First-principles data

- LuAcS3 in Cmcm, gap: HSE06, wavelength: 589, thickness: 500: r2SCAN+rVV10 calculated Kane energy parameter of the lowest vertical band-to-band transition 0.01 eV
- farringtonite (trimagnesium phosphate): r2SCAN+rVV10 net magnetization 0.00 μB per atom
- rock-salt cesium hydride: an optimally tuned hybrid (PBE-based) tuned short-range Hartree–Fock exchange fraction 41.5 %, second central moment of the Wannier function used in the tuning procedure 2.58 Å²
- Zr2Ni2Sn in P4/mbm, no spin: r²SCAN atomic volume 17.1 Å³/atom; vs expt.: Zr2Ni2Sn (P4/mbm): volume = 17.05 Å³/atom (diffraction)